HLE17 gives YK2BiSeS3 in Pm (on the lattice of YTl2BiSeS3) a calculated band gap of 2.6 eV.
PBEsol gives LaOsGe<sub>3</sub> in I4mm, no. 107 a calculated band gap of 0.0 eV.
HISS predicts that Pd<sub>3</sub>Ag in I4/mmm, no. 139 has a calculated band gap of 0.0 eV.
DD-RSH-CAM predicts that CsKNa<sub>2</sub>Te<sub>2</sub> in P4mm, no. 99 has a calculated band gap of 3.5 eV.
DD-r²SCANH gives NaAgCaPbCl<sub>6</sub> in R3, no. 146 a calculated band gap of 6.5 eV.
WC+SOC gives BaCaPCl in R3m, no. 160 a calculated band gap of 1.3 eV.
HISS+SOC predicts that Ta<sub>2</sub>Cu<sub>2</sub>Si<sub>2</sub>AsP in P4mm, no. 99 has a calculated band gap of 0.0 eV.
evGW0@r²SCAN gives CuCd<sub>2</sub>GaSe<sub>4</sub> in I-42m, no. 121 (using the CuHg<sub>2</sub>GaSe<sub>4</sub> cell parameters) a calculated band gap of 0.7 eV.
In experiments on CaF2 (Fm-3m), the band gap is 12.0 eV. WC predicts that CaF<sub>2</sub> in P-62m, no. 189 has a calculated band gap of 7.0 eV.
PBEsol0 predicts that HgB2C8N8 in P-3m1 (+3% biaxial strain in the (0001) plane, other dimensions held) has a calculated band gap of 7.3 eV.
r²SCAN+D4 gives SiSSe in C2/m, no. 12 (under 1 GPa pressure) a calculated band gap of 2.5 eV.
PBEsol gives FrLaS2 in P63/mmc a calculated band gap of 2.4 eV.